Calculated properties

crystal & symmetry & case & theory & calculated band gap [eV] & observed \\
\hline
tungsten dioxide & P6$_{3}$/mmc, #194 & - & GW (G0W0 from PBE) & 1.59 & - \\
4H-SnS2 & P63mc & - & HSE06@PBE & 1.90 & band gap 2.22 eV (4-layer polytype, optical absorption) \\
Al$_{2}$NP & R3m, #160 & - & PBEsol0 & 0.78 & - \\
MgSiN2 & P3m1 & - & HSE06 hybrid DFT & 2.74 & MgSiN2 (wurtzite-type superstructure, orthorhombic, Pna21): band gap 5.6 eV (powder, X-ray absorption and emission spectroscopy) \\
GaAlPSb & R3m, #160 & - & GW (G0W0 from PBE) & 0.96 & - \\
Ti2SSe2Te & P3m1 & +3% biaxial strain in the (0001) plane & rev-vdW-DF2 & 0.00 & - \\
HfZrNbN$_{3}$ & P-3m1, #164 & +2% uniaxial strain along [11-20] & GGA-PBE & 0.00 & - \\
In$_{3}$GaAs$_{2}$Sb$_{2}$ & Cm, #8 & +1.2% biaxial strain in the (010) plane & DFT-LDA & 0.00 & - \\